crystal, symmetry, system, theory, result, lab value
AlB2-type ZrB2, -, -, DFT (PBEsol), crystal density 6.191 g cm⁻³; mean nearest-neighbor separation 2.058 Å; unit-cell parameter a 3.156 Å; c 3.508 Å; average Zr-site bond length (12 nearest neighbors) 2.529 Å, "density = 6.09 g/cm³ (hexagonal, from X-rays), a = 3.17, c = 3.532 Å (polycrystal, X-ray diffraction)"
CoRhAl3, P3m1, -, DFT (PBEsol), crystal density 5.647 g cm⁻³; mean nearest-neighbor separation 2.454 Å; unit-cell parameter a 4.072 Å; c 4.972 Å; average Rh-site bond length (11 nearest neighbors) 2.594 Å, -
B2 RuHf, Pm-3m, -, DFT (PBEsol), crystal density 14.14 g cm⁻³; mean nearest-neighbor separation 2.773 Å; unit-cell parameter a 3.202 Å; average Hf-site bond length (8 nearest neighbors) 2.773 Å, a = 3.233 Å (diffraction)
Cu3Sn, Pm-3m, -, DFT (PBEsol), crystal density 9.273 g cm⁻³; mean nearest-neighbor separation 2.696 Å; unit-cell parameter a 3.812 Å; average Cu-site bond length (12 nearest neighbors) 2.696 Å, Cu3Sn (phase not stated): density = 8.9 g/cm³ (298 K)
rock-salt PbSe, Fm-3m, +2.25% biaxial strain in the (001) plane, DFT (PBEsol), crystal density 8.026 g cm⁻³; mean nearest-neighbor separation 3.040 Å; min. Pb–1NN distance 3.040 Å; maximum first-shell Pb–neighbour separation r_max 3.120 Å; lattice strain perpendicular to the (001) planes -0.377 %, unstrained PbSe (Fm-3m): density = 8.1 g/cm³ (300 K)
YScCu2, #225, -, DFT (PBEsol), crystal density 5.901 g cm⁻³; mean nearest-neighbor separation 2.878 Å; unit-cell parameter a 6.648 Å; average distance from Y to its 8 nearest neighbors 2.878 Å; average distance from Sc to its 8 nearest neighbors 2.878 Å, -
Ga2AlPSb2, #119, -, DFT (PBEsol), crystal density 4.730 g cm⁻³; mean nearest-neighbor separation 2.531 Å; unit-cell parameter a 4.176 Å; c 17.75 Å; average Sb-site bond length (4 nearest neighbors) 2.623 Å, -
MgZnO2, #186, -, DFT (PBEsol), crystal density 4.256 g cm⁻³; mean nearest-neighbor separation 1.972 Å; unit-cell parameter a 3.243 Å; c 10.43 Å; average O-site bond length (4 nearest neighbors) 1.976 Å, -
GaAs, -, uniaxial strain ∥ [001]: +1.5%, DFT (PBEsol), crystal density 5.187 g cm⁻³; mean nearest-neighbor separation 2.468 Å; min. As–1NN distance 2.468 Å; maximum first-shell As–neighbour separation r_max 2.468 Å; average Poisson strain -0.466 %, unstrained GaAs (F-43m): density = 5.31 g/cm³ (crystalline)
Ta3Sn, #223, -, r2SCAN meta-GGA, crystal density 14.77 g cm⁻³; mean nearest-neighbor separation 2.728 Å; unit-cell parameter a 5.299 Å; average Ta-site bond length (14 nearest neighbors) 3.079 Å, a = 5.276 Å (A15)
AlBN2, #115, -, DFT (PBEsol), crystal density 3.389 g cm⁻³; mean nearest-neighbor separation 1.693 Å; average distance from B to its 4 nearest neighbors 1.643 Å; average distance from Al to its 4 nearest neighbors 1.842 Å, -
zircon-type ZrSiO4, -, -, DFT (PBEsol), crystal density 4.644 g cm⁻³; mean nearest-neighbor separation 1.715 Å; c 5.986 Å, "density = 4.7 g/cm³ (zircon, 298 K), c = 6.015 Å (zircon, X-ray diffraction)"
zinc-blende ZnS, F-43m, -1.5% uniaxial strain along [001], DFT (PBEsol), crystal density 4.221 g cm⁻³; mean nearest-neighbor separation 2.318 Å; min. S–1NN distance 2.318 Å; maximum first-shell S–neighbour separation r_max 2.318 Å; average Poisson strain 0.571 %, "unstrained ZnS (sphalerite, F-43m): density = 4.088 g/cm³ (at STP)"
Hf4CN3, Pm-3m, -, DFT (PBEsol), crystal density 13.76 g cm⁻³; mean nearest-neighbor separation 2.263 Å; unit-cell parameter a 4.525 Å; average distance from C to its 6 nearest neighbors 2.263 Å; average distance from N to its 6 nearest neighbors 2.263 Å, -
antifluorite Na2Te, -, -2.4% (001) biaxial strain, DFT (PBEsol), crystal density 3.133 g cm⁻³; mean nearest-neighbor separation 3.104 Å; min. Te–1NN distance 3.104 Å; maximum first-shell Te–neighbour separation r_max 3.104 Å; lattice strain perpendicular to the (001) planes 1.921 %, "unstrained Na2Te (fluorite, Fm-3m): density = 2.93 g/cm³ (X-ray)"
Tl, #194, -, DFT (PBEsol), crystal density 11.84 g cm⁻³; mean nearest-neighbor separation 3.380 Å; unit-cell parameter a 3.494 Å; c 5.424 Å; average Tl-site bond length (12 nearest neighbors) 3.437 Å, "density = 11.85 g/cm³ (α, hexagonal, 293 K), a = 3.456, c = 5.531 Å (alpha, hcp, 293 K)"
RbScS2, #166, -, DFT (PBEsol), crystal density 3.442 g cm⁻³; mean nearest-neighbor separation 2.753 Å; unit-cell parameter a 3.805 Å; c 22.45 Å; average Sc-site bond length (6 nearest neighbors) 2.596 Å, "a = 3.83 Å (single crystal, single-crystal X-ray diffraction)"
Sc3AlN4, R-3m, -, DFT (PBEsol), crystal density 4.317 g cm⁻³; mean nearest-neighbor separation 2.176 Å; unit-cell parameter a 3.100 Å; c 30.21 Å; average Al-site bond length (6 nearest neighbors) 2.113 Å, -
fluorite CeO2, -, -1.5% (001) biaxial strain, r2SCAN meta-GGA, crystal density 7.272 g cm⁻³; mean nearest-neighbor separation 2.337 Å; min. O–1NN distance 2.337 Å; maximum first-shell O–neighbour separation r_max 2.337 Å; lattice strain perpendicular to the (001) planes 0.915 %, "unstrained CeO2 (cubic, Fm-3m): density = 7.13 g/cm³ (polycrystal, 294 K)"
zinc-blende SiC, -, +4.5% (110) biaxial strain, DFT (PBEsol), crystal density 2.982 g cm⁻³; mean nearest-neighbor separation 1.911 Å; min. C–1NN distance 1.911 Å; maximum first-shell C–neighbour separation r_max 1.962 Å; lattice strain perpendicular to the (110) planes -1.059 %, "unstrained SiC (β, cubic, F-43m): density = 3.21 g/cm³ (theoretical)"
full-Heusler ZrNi2Ga, -, -, DFT (PBEsol), crystal density 8.419 g cm⁻³; mean nearest-neighbor separation 2.612 Å; unit-cell parameter a 6.033 Å; average Zr-site bond length (8 nearest neighbors) 2.612 Å, "a = 6.098 Å (cubic L2_1 Heusler, powder X-ray diffraction)"
cubic ScN, -, uniaxial strain ∥ [110]: +0.8%, DFT (PBEsol), crystal density 4.375 g cm⁻³; mean nearest-neighbor separation 2.229 Å; min. N–1NN distance 2.229 Å; maximum first-shell N–neighbour separation r_max 2.241 Å; average Poisson strain -0.148 %, "unstrained ScN (cubic, Fm-3m): density = 4.21 g/cm³ (theoretical density)"
TiAl, #129, "SL with (m, n) = (2, 2)", DFT (PBEsol), crystal density 3.855 g cm⁻³; mean nearest-neighbor separation 2.806 Å; unit-cell parameter a 2.806 Å; c 8.193 Å; average distance from Al to its 12 nearest neighbors 2.834 Å; average distance from Ti to its 12 nearest neighbors 2.838 Å, "TiAl (γ, tetragonal, P4/mmm): density = 3.84 g/cm³"
Ni3P, #182, -, DFT (PBEsol), crystal density 7.223 g cm⁻³; mean nearest-neighbor separation 2.136 Å; unit-cell parameter a 5.206 Å; c 4.056 Å; average P-site bond length (6 nearest neighbors) 2.136 Å, Ni3P (I-4): density = 7.66 g/cm³ (X-ray)